Task: estimate the GGA-PBEsol result for CdB₄Ge (Pmmm, orthorhombic) (with the lattice vectors of CdB₄Si).
Answer: density of states within about 0.2 eV of the Fermi level 0.203 states/eV per atom

Task: estimate the mBJ result for ordered GaSe₀.₅S₀.₅ (P6₃mc, hexagonal) (+2% uniaxial deformation along [11̄00]).
Answer: calculated band gap 1.93 eV

Task: estimate the PET-MAD-S 1.6 (machine-learned potential) result for IrNi₃GeSi₃ (Pm, monoclinic) ((001) biaxial strain, ε = +1.5%).
Answer: volume 13.1 Å³/atom

Task: estimate the GGA-PBEsol result for the platinum zinc antimonide Pt₃Zn₃Sb₂ (Pmm2, orthorhombic).
Answer: volume 16.9 Å³/atom

Q: What does GGA-PBEsol give for CuAu-ordered Ga₀.₅Al₀.₅N ((110) biaxial strain, ε = +3%)?
A: The lowest optical phonon at the zone centre (negative if imaginary) is 244.1 cm⁻¹, the mean electronic relative permittivity is 5.300 and the long-wavelength refractive index (mean over directions) is 2.302.
In experiments on Ga0.5Al0.5N (alloy, P63mc), the electronic permittivity is 4.4 (film, in the basal plane, infrared ellipsometry).

Task: estimate the GGA-PBEsol result for the lutetium yttrium oxide LuYO₃ (P3m1, trigonal) (remark: doubtful).
Answer: energy of formation -3.70 eV/atom

Q: What does PET-MAD-S 1.6+D3(BJ) (machine-learned potential) give for PHF₂ (P2₁2₁2₁, orthorhombic) ((001) biaxial strain, ε = -2%)?
A: The energy relative to the unstrained cell is 0.881 meV/atom and the mean in-plane stress, positive in tension is -0.565 GPa.

Q: What does WC give for ScNbSb₂Cl₂ (P6̄m2, hexagonal)?
A: The calculated band gap is 0.00 eV.